Formula  Space group  Case  Functional  Theoretical energy gap [eV]  lab value
(11-20) Al3As2Sb surface  P3m1, no. 156  d_slab = 4.1 Å  GGA-PBE  1.8  -
SnPtS4  C2/m  -  rSCAN  0.7  -
Sb2SeTe2  R3m, no. 160  2D form, 1L  r²SCAN+D4  1.0  bulk Sb2SeTe2 (R-3m): band gap = 0.34 eV (296 K, optical transmission)
(100) Mg3ZnO4 surface  I4/mmm, no. 139  d_slab = 6.4 Å  HSE06@PBE  3.9  -
GeBi2Te4  R-3m, no. 166  2D form, layer count 2  HSE03  0.9  bulk GeBi2Te4 (R-3m): band gap = 0.18 eV
rutile-type zirconium(IV) oxide  P4_2/mnm, no. 136  -  HSE06@PBE  5.5  ZrO2 (phase not stated): band gap = 5.8 eV (gate oxide)
GaAlO3  R-3  (0001) surface, 8.9 Å film  DFT-LDA  3.4  GaAlO3 (alloy, R-3c): band gap = 6.45 eV (film, XPS energy-loss onset)
β-AgMgSb  P4/nmm  (100) surface, 8.9 Å film  PBE+D3  0.0  bulk AgMgSb (I-4c2): band gap = 0.16 eV (estimate from experiment)
Ga2AlP3  Imm2  (100) surface, 7.7 Å film  HSE06@PBE  2.0  -
(010) Li2MnO2F surface  Cc, no. 9  d_slab = 4.4 Å  MS2  0.3  -
hafnium zirconate  -  (001)-oriented slab, thickness ≈ 8 Å, indexed as {101} in the underlying tetragonal cell, S substituted for the outermost O  HSE06@PBE  3.4  -
Cs5Sr2Sb3  I4/mmm, no. 139  -  AM05  0.5  -
WMoO6  Pm, no. 6  2D form, 1L  HSE06@PBE  2.8  -
2H-SiC  P63mc  (10-10) surface, 13.4 Å film, hydrogen-capped  HSE06@PBE  3.6  bulk SiC (2H, P63mc): band gap = 3.33 eV (indirect, exciton gap)
rock-salt RbCl  Fm-3m  -  HSE  6.3  band gap = 8.2 eV (NaCl type)
Pb5Se3Te2  C2/m, no. 12  -  vdW-DF  0.6  -